DFT results

formula & symmetry & measured & method & atomic volume [A^3/atom] \\
\hline
Au$_{2}$V & #63 & volume = 15.93 Å³/atom (diffraction) & optB88-vdW & 16.8 \\
SnMn$_{3}$ & #194 & volume = 15.77 Å³/atom (diffraction) & DFT (LDA) & 12.8 \\